DFT results

CuCoO2 in No. 12
functional: r2SCAN+U
mean atomic volume: 10 Å³ per atom
experiment: CuCoO2 (R-3m): volume = 10.05 Å³/atom (diffraction)

CaSiO3 in No. 15
functional: r2SCAN
mean atomic volume: 12 Å³ per atom
experiment: CaSiO3 (P-1): volume = 13.23 Å³/atom (diffraction)

K2Ba2SCl4 in No. 129
functional: r2SCAN
mean atomic volume: 32 Å³ per atom

BiIr2O7 in Imma
functional: r2SCAN+rVV10
mean atomic volume: 13 Å³ per atom